DFT results

Calculations on Br1 F1 Rb1 [#166] with r²SCAN+rVV10 yield a calculated minimum vertical gap between the valence and conduction bands of 2.97 eV.
Calculations on Ir3 La2 Si1 [#166] with r2SCAN meta-GGA yield a net magnetization of 0.0 μB/atom.
Calculations on Ge1 La1 Rh1 Si1 [#63] with r2SCAN meta-GGA yield a ΔEf of -0.9 eV atom⁻¹.
With a model fitted to full electron-phonon transport (PBEsol, on bands fitted to HSE06's, with spin-orbit coupling), we obtain for 6R-PbI2 [R-3m] (carriers: electrons) an optimal orientation-averaged n-type S²σ from a model fitted to full e-ph matrix elements of 3.1 μW/(cm K²).
Calculations on Hg1 Li1 S1 [#139] with HSE06 hybrid DFT yield a calculated band gap of 2.5 eV.
Calculations on PtGaGe [F-43m] (wavelength: 300, thickness: 10) with DFT (PBEsol) yield a b* of 1, a chroma of 4, a flat-surface solar absorptance of 35 %, a luminous transmittance in daylight (10 nm film) of 26 %, a spectral width of the hyperbolic region of 0.00 eV and a difference in reflectivity between polarization directions at a wavelength of 300 nm of 0 points.
With HSE06 hybrid DFT, we obtain for perite (PbBiO₂Cl) a net magnetization of 0.0 μB/atom.
With r2SCAN meta-GGA, we obtain for Sr1 Tl3 [#139] a V/N of 31 A^3/atom.
With anisotropic Eliashberg theory in PBEsol, we obtain for ThSi2-type YSi₂ [#141] a Tc obtained by solving the anisotropic Eliashberg equations of 4.7 K.
Calculations on Na3BeF5 [P4/nmm] with a learned potential, harmonic, on a structure that the potential relaxed and DFT didn't yield a lowest zone-center optical phonon frequency (MLIP, imaginary shown as negative) of 78 cm-1, a MLIP highest zone-center phonon frequency without the non-analytical correction of 867 cm-1, a phonon ω_min over cell-doubling q (ML potential, < 0 if imaginary) of 27 cm-1, a wavenumber of the largest imaginary mode from a machine-learned force field (written as negative, 0 if absent) of 0 cm-1, a maximum phonon frequency (machine-learning potential) of 936 cm-1 and a MLIP-predicted mean phonon wavenumber of 308 cm-1.
When Cr1 Ni1 O4 (Cmcm) is measured, the volume is 11.51 Å³/atom (diffraction). With r²SCAN+rVV10, we obtain for Cr1 Ni1 O4 [#13] a V/N of 9 A^3/atom.
Calculations on YAlSi [Cmcm] with DFT (PBEsol) yield an e-ph-limited resistivity at 300 K, minimised over current direction of 12.37 uOhm cm, a resistivity anisotropy ρ_max/ρ_min of 2.42, a phonon contribution to the electrical resistivity at 77 K (Ziman formula) of 1.81 uOhm cm, a phonon-limited temperature coefficient of resistivity α (300 K) of 0.39 % per K, an electron momentum relaxation time at 300 K (Drude model) of 16.6 fs and a DFT-PBEsol intraband plasma frequency of 4.19 eV.